DFT results

HfZrW2Nb2 in Imm2, on the lattice of HfZrW2Mo2; GGA-PBE; DOS within ~0.2 eV of EF: 0.825 states/eV per atom
tetragonal CdZnS2 in P-4m2, tetragonal, at p = 3 GPa; GGA-PBEsol; lowest Γ-point phonon frequency excluding acoustic modes (imaginary reported as negative): 58.17 cm^-1; orientationally averaged electronic relative permittivity εr,∞: 6.233; orientationally averaged refractive index in the long-wavelength limit: 2.497
CdI2-type MgBr2 in P-3m1, -1% biaxial strain in the (0001) plane; PBE+D3(BJ); strain energy: 1.353 meV per atom; average in-plane stress (σxx + σyy)/2 (tensile > 0): -0.768 GPa
SnGe5Si2 in P3m1, P3m1 order with 10% unlike pairs; PET-MAD-S 1.6 (machine-learned potential); energy measured from that of the P3m1 ordering with an unlike-pair fraction of 20%: -1.649 meV per atom
rhombohedral LiSbBr4 in R-3m, rhombohedral; vdW-DF-C09; ΔHf: -1.0 eV atom⁻¹
monoclinic Ti2Nb3CrN6 in Cm, monoclinic; PET-OMat-S (machine-learned potential); shear modulus (VRH average): 108.9 GPa; modulus of elasticity (Hill average): 286.7 GPa
orthorhombic AgCu5Pb2 in Amm2, orthorhombic; SevenNet-l3i5 (machine-learned potential) (remark: without LO-TO splitting); ω_max(Γ): 191 cm^-1
rhombohedral K4PbP2 in R-3m, rhombohedral; GGA-PBEsol; atomic volume: 37 Å³ per atom
tetragonal Li2CaSrH6 in P4/mmm, tetragonal; GGA-PBEsol (remark: doubtful); orientationally averaged effective hole mass (harmonic average): 0.271 m_0
orthorhombic Sb in Cmmm, orthorhombic; LDA (remark: doubtful: it includes the strain energy of another functional's geometry); total-energy difference E − E_I41/amd: -84.01 meV per atom
trigonal Al4TeSeS2 in P3m1, trigonal; r²SCAN+D3(BJ); bulk modulus B: 31 GPa
orthorhombic AgCuO in Cmme, orthorhombic; PBE+D3; atomic volume: 16 Å³ per atom
bcc Ba; GGA-PBEsol; atomic volume: 58 Å³ per atom; vs measured: volume = 62.50 Å³/atom (5 K, diffraction)
monoclinic InGaAl2N4 in Pm, monoclinic, +1.5% (010) biaxial strain; HSE06@PBE; calculated Eg (direct): 2.630 eV
TaNbSiGe in Pmm2; LDA; DOS within ~0.2 eV of EF: 0.384 states/eV per atom
InGaAl8As10 in Cm; PET-OMat-S (machine-learned potential); bulk modulus B: 64 GPa
hexagonal PbZnTe2 in P-6m2, hexagonal, at p = 1.5 GPa; PET-OMat-S+D3(BJ) (machine-learned potential); atomic volume: 34 Å³ per atom
tetragonal Ba2InSbO6 in P4/mmm, tetragonal; GGA-PBEsol; lattice constant a: 4.134 Å; cell parameter along the c axis: 8.396 Å; mass density: 7.026 g/cc; mean nearest-neighbor separation: 2.185 Å; vs measured: Ba2InSbO6 (tetragonal): density = 7.33 g/cm³
Zn2GaAl3O8 in R-3m; MACE-MPA-0 (machine-learned potential) (remark: without LO-TO splitting); ω_max(Γ): 699 cm^-1
AlB5N6 in P-62m; GFN1-xTB (tight binding) (remark: doubtful); me*: 1.22 m_0
WSiC2 in P3m1, P3m1 order with 38% unlike pairs; SevenNet-l3i5 (machine-learned potential); atomic volume: 12 Å³ per atom
trigonal GeSn2C3 in P3m1, trigonal, at p = 6 GPa; LDA; DOS within ~0.2 eV of EF: 0.250 states/eV per atom
SrLa2MnO5 in I4/mcm; r²SCAN; maximum local spin moment: 4.290 μB
Hg2AsF in R3m, at 10 GPa; GGA-PBEsol; atomic volume: 16 Å³ per atom